First-principles data

r2SCAN+rVV10 predicts that tetragonal Pd5GaI2 (space group I4/mmm, no. 139) has a net magnetic moment μ of 0.00 Bohr magnetons per atom.
r2SCAN, of the electrons alone, at long wavelengths predicts that titanite-type CaAlTaO5 has an optical index n of 1.914 and a birefringence magnitude of 0.065.
r²SCAN gives tetragonal hafnia an average volume per atom of 11.1 Å^3/atom. When HfO2 (P21/c) is measured, the volume is 11.53 Å³/atom (diffraction).
r²SCAN predicts that LiTmSn2 (space group Cmcm) (remark: 4f levels left out) has a computed band-gap energy of 0.00 eV.
r2SCAN+rVV10 gives triclinic Ag2InRhF8 (space group P-1, no. 2) an average volume per atom of 14.1 Å^3/atom.
rev-vdW-DF2 gives tetragonal ThSiTe (space group I4/mmm, no. 139) an average volume per atom of 26.4 Å^3/atom.
HSE gives tetragonal Na2InGaO4 (space group I-4, no. 82) a computed band-gap energy of 3.64 eV.
r2SCAN+rVV10 gives Na2PbSn (space group R3m) an E_form of -0.18 eV/atom.
r2SCAN+U gives MgAlCrO4 spinel (space group Imma, no. 74) an average volume per atom of 9.9 Å^3/atom.
r²SCAN gives orthorhombic RbIO2F2 (rubidium difluoroiodate) (space group Pca21, no. 29) an electronic dielectric constant of 2.70.
r²SCAN gives trigonal Sc2ZrN3 (space group P-3m1, no. 164) a mass density of 5.33 g/cm3, a cohesive energy per atom of 6.82 eV/atom and a N(EF) of 0.164 per eV per atom.
r²SCAN gives CaNbO3(OH) (space group P21) a mass density of 4.08 g/cm3, a formation energy with respect to competing phases of 27 meV atom⁻¹ and a cohesive energy per atom of 5.89 eV/atom.
r²SCAN gives rhombohedral CsRbAu2H4 (space group R-3m, no. 166) a net magnetic moment μ of 0.00 Bohr magnetons per atom.
r2SCAN+rVV10 predicts that orthorhombic RbOCN (rubidium cyanate) (space group Ima2, no. 46) has an average volume per atom of 17.5 Å^3/atom.
r²SCAN gives KNaRhH5 (space group Cm) a mass density of 2.65 g/cm3 and a cohesive energy per atom of 2.71 eV/atom.
GGA-PBEsol predicts that tetragonal CaPt2Si2 (space group I4/mmm, no. 139) has an average volume per atom of 17.1 Å^3/atom.